Task: estimate the DFT (r2SCAN) result for trigonal RuCu<sub>9</sub>Al<sub>2</sub> intermetallic (P-3m1) (at a pressure of 2.5 GPa).
Answer: lattice constant a 4.073 Å, unit-cell edge length c 9.972 Å, volumetric mass density 8.427 g/cm³, average nearest-neighbor distance 2.464 Å, smallest first-neighbour distance of copper 2.440 Å and longest Cu–X distance (X = first-shell neighbor) 2.886 Å

Task: estimate the DFT (PBE) result for monoclinic BiSbTe<sub>4</sub>Tl<sub>2</sub> (C2/m) (under uniaxial strain of +1.5% in the [100] direction).
Answer: lattice constant a 16.29 Å, lattice parameter b 4.510 Å, unit-cell edge length c 7.831 Å, volumetric mass density 7.316 g/cm³, average nearest-neighbor distance 3.202 Å and smallest first-neighbour distance of antimony 3.110 Å

Task: estimate the DFT (PBEsol) result for hP12-B<sub>2</sub>W (P6<sub>3</sub>/mmc) (at a pressure of 8 GPa).
Answer: lattice constant a 2.977 Å, unit-cell edge length c 13.85 Å, volumetric mass density 12.83 g/cm³, average nearest-neighbor distance 1.919 Å and average distance from the W site to its 10 nearest neighbors 2.319 Å
In the lab, B2W (P63/mmc) at ambient pressure shows a = 2.981 Å (powder, 300 K, X-ray diffraction). In the lab, B2W (hexagonal) at ambient pressure shows a density of 12.75 g/cm³.

Q: What does DFT (PBEsol) give for Ag2ZnC4N4S4 (C2/c) (-1.5% uniaxial strain along [100])?
A: The lattice constant a is 19.18 Å, the lattice parameter b is 7.853 Å, the unit-cell edge length c is 8.019 Å, the volumetric mass density is 2.835 g/cm³, the average nearest-neighbor distance is 1.526 Å and the smallest first-neighbour distance of carbon is 1.175 Å.

Task: estimate the DFT (PBE) result for an atomically thin sheet of SSnTe.
Answer: lattice constant a 3.897 Å, lattice parameter b 6.745 Å, average nearest-neighbor distance 2.730 Å, thickness between the outermost atoms 10.53 Å, smallest first-neighbour distance of tin 2.608 Å and longest Sn–X distance (X = first-shell neighbor) 2.953 Å

Task: estimate the DFT (PBE) result for hexagonal beryllium samarium chromium sulfide BeSm<sub>3</sub>CrS<sub>7</sub> (P6<sub>3</sub>).
Answer: lattice constant a 9.760 Å and unit-cell edge length c 6.054 Å

Task: estimate the DFT (PBE) result for trigonal Al<sub>2</sub>NP (P3m1) (+2% equibiaxial strain in (11-20)).
Answer: lattice constant a 3.527 Å, unit-cell edge length c 5.908 Å, volumetric mass density 2.628 g/cm³, average nearest-neighbor distance 2.048 Å, smallest first-neighbour distance of aluminum 1.926 Å and longest Al–X distance (X = first-shell neighbor) 2.128 Å

Task: estimate the PBE+U result for monoclinic CrGe<sub>9</sub>O<sub>20</sub> (C2/m).
Answer: lattice constant a 13.29 Å, lattice parameter b 6.338 Å, unit-cell edge length c 6.975 Å and β (conventional cell) 93.80 deg

Task: estimate the DFT (PBE) result for orthorhombic ordered CdSe<sub>0.5</sub>S<sub>0.5</sub> (Pmn2<sub>1</sub>).
Answer: lattice constant a 4.288 Å, lattice parameter b 8.589 Å, unit-cell edge length c 6.057 Å, volumetric mass density 5.000 g/cm³, average nearest-neighbor distance 2.598 Å and smallest first-neighbour distance of selenium 2.671 Å

Q: What does DFT (r2SCAN) give for monoclinic scandium gallium oxide ScGaO<sub>3</sub> (C2/m)?
A: The lattice constant a is 11.11 Å, the lattice parameter b is 3.078 Å, the unit-cell edge length c is 6.711 Å, the volumetric mass density is 4.878 g/cm³, the average nearest-neighbor distance is 1.958 Å and the β (conventional cell) is 105.2 deg.

Task: estimate the DFT (PBEsol) result for PbSn4S5 (I4/mmm) (+0.75% biaxial strain in the (001) plane).
Answer: lattice constant a 4.116 Å, unit-cell edge length c 28.85 Å, volumetric mass density 5.725 g/cm³, average nearest-neighbor distance 2.845 Å, smallest first-neighbour distance of sulfur 2.821 Å and longest S–X distance (X = first-shell neighbor) 2.951 Å
As measured, unstrained PbSn4S5 (montesite) has a density of 5.66 g/cm³ (natural, massive; species status uncertain).

Task: estimate the DFT (PBE) result for trigonal chromium telluride Cr<sub>5</sub>Te<sub>8</sub> (P-3m1).
Answer: lattice constant a 7.892 Å, unit-cell edge length c 6.174 Å, volumetric mass density 6.387 g/cm³, average nearest-neighbor distance 2.736 Å, smallest first-neighbour distance of chromium 2.720 Å and longest Cr–X distance (X = first-shell neighbor) 3.087 Å

Q: What does DFT (PBE) give for zinc-blende AlAs?
A: The lattice constant a is 5.732 Å, the volumetric mass density is 3.594 g/cm³, the average nearest-neighbor distance is 2.482 Å, the smallest first-neighbour distance of aluminum is 2.482 Å and the longest Al–X distance (X = first-shell neighbor) is 2.482 Å.
In experiments on it, a = 5.661 Å (zincblende, 298 K) and the density is 3.76 g/cm³ (cubic, 300 K).

Task: estimate the DFT (PBEsol) result for orthorhombic AgH<sub>2</sub>NaO<sub>2</sub> (P2<sub>1</sub>2<sub>1</sub>2) (under uniaxial strain of +1% in the [100] direction).
Answer: lattice constant a 6.459 Å, lattice parameter b 6.745 Å, unit-cell edge length c 2.943 Å, volumetric mass density 4.271 g/cm³, average nearest-neighbor distance 1.391 Å and smallest first-neighbour distance of sodium 2.303 Å

Q: What does PBE+D3(BJ) give for monoclinic Se<sub>5</sub>Te (C2) (+3% equibiaxial strain in (010))?
A: The lattice constant a is 13.06 Å, the lattice parameter b is 3.979 Å, the unit-cell edge length c is 7.356 Å, the volumetric mass density is 5.459 g/cm³, the average nearest-neighbor distance is 2.498 Å and the smallest first-neighbour distance of tellurium is 2.686 Å.

Q: What does DFT (PBE) give for orthorhombic tantalum titanium nitride TaTiN<sub>2</sub> (Imm2) (+3% equibiaxial strain in (010))?
A: The lattice constant a is 3.018 Å, the lattice parameter b is 5.555 Å, the unit-cell edge length c is 5.220 Å, the volumetric mass density is 9.746 g/cm³, the average nearest-neighbor distance is 2.224 Å and the smallest first-neighbour distance of tantalum is 2.223 Å.

Task: estimate the DFT (PBEsol) result for HfVO4 (Cmmm) (+1.6% uniaxial strain along [100]).
Answer: lattice constant a 6.633 Å, lattice parameter b 6.601 Å, unit-cell edge length c 3.055 Å, volumetric mass density 7.286 g/cm³, average nearest-neighbor distance 1.964 Å and smallest first-neighbour distance of oxygen 1.944 Å

Q: What does DFT (PBEsol) give for trigonal C<sub>7</sub>GeSi<sub>7</sub>Sn (P3m1) (under uniaxial strain of -0.5% in the [0001] direction)?
A: The lattice constant a is 3.188 Å, the unit-cell edge length c is 21.66 Å, the volumetric mass density is 4.110 g/cm³, the average nearest-neighbor distance is 1.925 Å, the smallest first-neighbour distance of carbon is 1.832 Å and the longest C–X distance (X = first-shell neighbor) is 2.059 Å.

Q: What does DFT (PBEsol) give for tetragonal ordered Ti<sub>0.5</sub>Zr<sub>0.5</sub>O<sub>2</sub> (P-4m2) (at a pressure of 4 GPa)?
A: The lattice constant a is 3.465 Å, the unit-cell edge length c is 5.089 Å, the volumetric mass density is 5.519 g/cm³, the average nearest-neighbor distance is 1.983 Å and the average distance from the Ti site to its 8 nearest neighbors is 2.129 Å.
As measured, Ti0.5Zr0.5O2 (orthorhombic, Pbcn) at ambient pressure has a density of 5.15 g/cm³ (theoretical density from unit cell).

Task: estimate the PBE+U result for orthorhombic EuSmAl<sub>2</sub> intermetallic (Pbcm).
Answer: lattice constant a 6.118 Å, lattice parameter b 11.87 Å and unit-cell edge length c 5.759 Å

Task: estimate the PBE+U result for Dy<sub>2</sub>Mn<sub>2</sub>O<sub>7</sub> pyrochlore.
Answer: lattice constant a 10.03 Å
Experiment gives it a = 9.929 Å.

Task: estimate the DFT-LDA result for tetragonal TiCu intermetallic (P4/nmm) (-4.5% equibiaxial strain in (001)).
Answer: lattice constant a 2.906 Å, unit-cell edge length c 6.177 Å, volumetric mass density 7.095 g/cm³, average nearest-neighbor distance 2.504 Å, smallest first-neighbour distance of copper 2.438 Å and longest Cu–X distance (X = first-shell neighbor) 2.857 Å
As measured, unstrained TiCu (amorphous) has a density of 6.25 g/cm³. As measured, unstrained TiCu (P4/nmm) has a = 3.108, c = 5.887 Å (diffraction).

Task: estimate the DFT (r2SCAN) result for TaTiWMo (Pmmn) (-1.5% uniaxial strain along [100]).
Answer: lattice constant a 3.166 Å, lattice parameter b 4.592 Å, unit-cell edge length c 8.979 Å, volumetric mass density 12.94 g/cm³, average nearest-neighbor distance 2.710 Å and smallest first-neighbour distance of tantalum 2.737 Å

Q: What does DFT (PBEsol) give for GeSi3 (Cm) (-1% biaxial strain in the (001) plane)?
A: The lattice constant a is 19.98 Å, the lattice parameter b is 3.851 Å, the unit-cell edge length c is 6.748 Å, the volumetric mass density is 3.186 g/cm³, the average nearest-neighbor distance is 2.353 Å and the smallest first-neighbour distance of silicon is 2.337 Å.